Computed values

Q: What does r²SCAN+rVV10 give for cristobalite-type boron orthophosphate?
A: The cell volume per atom is 10 Å³ per atom.
As measured, BPO4 (I-4) has a volume of 10.38 Å³/atom (diffraction).

Task: estimate the r²SCANh result for triclinic Ca23PbW7PoO48 in P1, #1.
Answer: cell volume per atom 13 Å³ per atom

Task: estimate the r²SCAN+rVV10 result for orthorhombic Ba3Zr2S7 in Pnma, #62.
Answer: cell volume per atom 26 Å³ per atom
When Ba3Zr2S7 (I4/mmm) is measured, the volume is 26.55 Å³/atom (295 K, diffraction).

Q: What does SCAN give for hexagonal Mn2GaN in P63/mmc, #194?
A: The cell volume per atom is 12 Å³ per atom.

Q: What does r²SCAN+rVV10 give for 3R-ZrCl2 in R3m?
A: The cell volume per atom is 21 Å³ per atom.
Experiment gives ZrCl2 (R3m) a volume of 21.33 Å³/atom (diffraction).

Task: estimate the r²SCAN+rVV10 result for trigonal KLiAgSbS4 in P31, #144.
Answer: cell volume per atom 25 Å³ per atom

Task: estimate the r²SCAN result for monoclinic Mn2Fe3Sb4 in C2/m, #12.
Answer: cell volume per atom 19 Å³ per atom

Task: estimate the r²SCAN result for Ti4N5 in P-1.
Answer: cell volume per atom 10 Å³ per atom

Task: estimate the vdW-DF-cx result for bismuthinite (bismuth trisulfide).
Answer: cell volume per atom 24 Å³ per atom
In the lab, it shows a volume of 24.91 Å³/atom (diffraction).

Q: What does r²SCAN give for rhombohedral Li4Zr4O3 in R-3m, #166?
A: The cell volume per atom is 13 Å³ per atom.

Q: What does r²SCAN+rVV10 give for monoclinic Cs2CuTaSe4 in P2/c, #13?
A: The cell volume per atom is 33 Å³ per atom.

Task: estimate the r²SCAN result for trigonal InAl3Te6 in P31, #144.
Answer: cell volume per atom 34 Å³ per atom

Q: What does r²SCAN give for L12 TiRh3?
A: The cell volume per atom is 14 Å³ per atom.
As measured, it has a volume of 13.96 Å³/atom (diffraction).

Task: estimate the r²SCAN result for rhombohedral NbReO6 in R3, #146.
Answer: cell volume per atom 14 Å³ per atom

Task: estimate the r²SCAN result for tetragonal Ti4Al2Bi in P4/mmm, #123.
Answer: cell volume per atom 18 Å³ per atom

Task: estimate the HSE06 result for tetragonal Zn2AuInSe4 in I-42m, #121.
Answer: cell volume per atom 25 Å³ per atom